Calculated properties

[DFT (PBE)] ScCoAs (Pnma): formation energy from the elements = -0.91 eV/atom
[r²SCANh] ordered SiSe0.5S1.5 (P222_1): magnetic moment = 0.00 μB/atom
[r²SCAN+D4] BiBr3 (Pnma): volume = 32.4 Å3/atom; vs measured: BiBr3 (C2/m): volume 36.37 Å³/atom (diffraction)
[HSE06 hybrid DFT] Ba2PtTe (R-3m): computed Eg = 1.59 eV
[r2SCAN meta-GGA] NaLa2Ni2N3 (I4/mmm): magnetic moment = 0.00 μB/atom
[r²SCAN+D4] C2H5OCl (P2_1): volume = 11.2 Å3/atom
[r2SCAN meta-GGA] Li2FeN (P6/mmm): magnetic moment = 0.00 μB/atom
[DFT (PBE)] TiCr2Si6 (C222): bulk modulus = 173 GPa
[r²SCAN+D4] IrTeI (P3m1): volume = 28.2 Å3/atom
[PBE+U] cubic SrFeO3: crystallographic density Dx = 5.41 g/cm3, DOS at EF = 0.14 per eV per atom; vs measured: density 5.488 g/cm³ (perovskite, from unit-cell volume)
[r2SCAN meta-GGA] YRh3Ga2 (Imma): volume = 16.8 Å3/atom
[r²SCAN+D4] C3N3Cl3 (C2/c): magnetic moment = 0.00 μB/atom